First-principles data

Crystal & Space group & Case & Functional & Remark & Result & experiment \\
\hline
AgCu & P3m1 & -1.5% biaxial strain in the (11-20) plane & DFT-PBEsol & doubtful & strain energy 3.226 meV/atom & - \\
β-MoB2 & R-3m & - & DFT-PBE & - & E$_{form}$ -0.4 eV per atom & MoB2 (phase not stated): formation enthalpy -23 kcal/mol (298 K) \\
tetragonal hafnium zirconium oxide (HfZrO$_{4}$) & P$\bar{4}$m2, #115 & +0.8% biaxial strain in the (001) plane & GW (G₀W₀@LDA) & - & theoretical band-gap energy 5.9 eV & - \\
tetragonal strontium titanium oxide (SrTiO$_{3}$) & P4mm, #99 & - & DFT-PBE & doubtful: it includes the strain energy of another functional's geometry & relative energy vs. the Pm$\bar{3}$m polymorph -0.48 meV/atom & - \\
cubic Ni-Cu-Sn compound Ni$_{2}$CuSn & F$\bar{4}$3m, #216 & - & DFT-PBE & without LO-TO splitting & highest Γ-point phonon frequency 212 cm^-1 & - \\
tetragonal Mn-Cu-Au-In compound Mn$_{2}$CuAuIn$_{8}$ & P422, #89 & - & DFT-PBE & - & N(E) within ~0.4 eV of E$_{F}$ 0.540 states/eV per atom; degree of spin polarisation around E$_{F}$ 1.78 %; maximum site-projected spin moment 3.372 μB & - \\
ReVS4 & P-6m2 & - & DFT-PBE & - & N(E) within ~0.2 eV of E$_{F}$ 0.880 states/eV per atom & - \\
trigonal magnesium cadmium zinc telluride (Mg$_{2}$CdZnTe$_{4}$) & P3m1, #156 & - & BLYP+D3(BJ) & - & incompressibility 43 GPa & - \\
tetragonal sodium bismuth oxide (NaBiO$_{2}$) & P4mm, #99 & - & MACE-MPA-0 (machine-learned potential) & - & cell volume per atom 17 Å³ per atom & NaBiO2 (C2/c): volume 15.60 Å³/atom (diffraction) \\
orthorhombic Ru-Pt compound Ru$_{11}$Pt & Pmm2, #25 & +1.5% uniaxial strain along [100] & DFT-r2SCAN & - & N(E) within ~0.4 eV of E$_{F}$ 0.848 states/eV per atom; strain energy 4.295 meV/atom; uniaxial stress σ (positive in tension) 6.670 GPa & - \\
rhombohedral LaOF & - & - & DFT-PBEsol & - & total (electronic + ionic) dielectric constant 14 & - \\
monoclinic tin germanide (SnGe) & C2/m, #12 & +1.5% biaxial strain in the (010) plane & PET-OMat-S (machine-learned potential) & - & lowest zone-centre optic mode frequency (negative when imaginary) 46.26 cm^-1 & - \\
hexagonal magnesium yttrium sulfide (MgY$_{2}$S$_{4}$) & P$\bar{6}$m2, #187 & - & DFT-PBE & - & volumetric mass density 2.768 g cm⁻³; average nearest-neighbour interatomic distance 2.526 angstrom; cell length a 4.595 angstrom; lattice constant c 10.84 angstrom; average distance from the S site to the atoms in its nearest-neighbour shell 2.663 angstrom & MgY2S4 (α, Yb3S4 type, Pnma): density 3.62 g/cm³ (low-temperature modification, direct density measurement) \\
tetragonal titanium copper zinc silicide (Ti$_{2}$CuZnSi$_{4}$) & P$\bar{4}$m2, #115 & - & DFT-PBEsol & - & E$_{form}$ -0.5 eV per atom & - \\
Pt2Al3 & P-3m1 & -2.4% biaxial strain in the (0001) plane & DFT-PBEsol & - & N(E) within ~0.2 eV of E$_{F}$ 0.167 states/eV per atom; strain energy 17.13 meV/atom; average in-plane normal stress (+ tensile, − compressive) -7.376 GPa & - \\
orthorhombic Ti$_{3}$SiO$_{4}$ & Imm2, #44 & - & GFN1-xTB (tight binding) & - & lowest zone-centre optic mode frequency (negative when imaginary) -141.7 cm^-1 & - \\
cubic lithium copper sulfide (LiCuS) & F$\bar{4}$3m, #216 & at 8 GPa & r2SCAN+D3(BJ) & - & lowest zone-centre optic mode frequency (negative when imaginary) 216.0 cm^-1; orientationally averaged electronic relative permittivity ε$_{r}$,∞ 6.554 & - \\
tetragonal Ta-W-Ru-Co compound TaWRu$_{3}$Co$_{3}$ & P4mm, #99 & -1.5% biaxial strain in the (001) plane & PBEsol+SOC & - & N(E) within ~0.2 eV of E$_{F}$ 0.846 states/eV per atom & - \\
Pb2Cd2Se2TeS & P4/mmm & - & PET-MAD-S 1.6 (machine-learned potential) & - & cell volume per atom 27 Å³ per atom & - \\
RuCo2NiSi8 & C2/m & -1% biaxial strain in the (010) plane & GFN1-xTB (tight binding) & - & cell volume per atom 14 Å³ per atom & - \\
orthorhombic tin silicide (Sn$_{3}$Si$_{5}$) & Cmm2, #35 & - & GFN1-xTB (tight binding) & - & cell volume per atom 25 Å³ per atom & - \\
HfTaSi & Pnma & - & LAK & doubtful: it includes the strain energy of another functional's geometry & E$_{form}$ -0.7 eV per atom & - \\
B2 RuSi & - & - & PET-OMAD-S (machine-learned potential) & without LO-TO splitting & highest Γ-point phonon frequency 241 cm^-1 & - \\
trigonal HfSiC$_{2}$ & P3m1, #156 & - & DFT-PBEsol & - & E$_{form}$ 0.0 eV per atom & - \\
KScZr2O6 & Pmm2 & - & MACE-MPA-0 (machine-learned potential) & without LO-TO splitting & highest Γ-point phonon frequency 734 cm^-1 & - \\
tetragonal Cd$_{2}$SSe & P4/mmm, #123 & started as P4/mmm & PW91+SOC & doubtful & N(E) within ~0.2 eV of E$_{F}$ 0.104 states/eV per atom & - \\
CsAgO & I4/mmm & started as I4/m & B3LYP & - & theoretical band-gap energy 3.2 eV & - \\
tetragonal Mn-Fe-Pt-Ni compound MnFePtNi$_{5}$ & P4/mmm, #123 & -1% biaxial strain in the (100) plane & DFT-PBEsol & - & N(E) within ~0.2 eV of E$_{F}$ 0.805 states/eV per atom; degree of spin polarisation around E$_{F}$ -30.95 %; maximum site-projected spin moment 3.251 μB; strain energy 2.167 meV/atom; average in-plane normal stress (+ tensile, − compressive) -3.027 GPa & - \\
hexagonal Au-Ag-Sn-In compound AuAgSn$_{2}$In$_{2}$ & P$\bar{6}$m2, #187 & - & PET-OMat-S (machine-learned potential) & - & lowest zone-centre optic mode frequency (negative when imaginary) -41.13 cm^-1 & - \\
PdCoSi & P-62m & - & DFT (LDA) & - & cell volume per atom 12 Å³ per atom & - \\
triclinic AgGeF$_{6}$ & P$\bar{1}$, #2 & on the lattice of AgSnF6 & DFT-PBEsol & - & theoretical band-gap energy 0.0 eV & - \\
cubic thallium tin sulfide (Tl$_{4}$SnS$_{4}$) & P$\bar{4}$3m, #215 & - & DFT-PBEsol & - & E$_{form}$ -0.3 eV per atom & - \\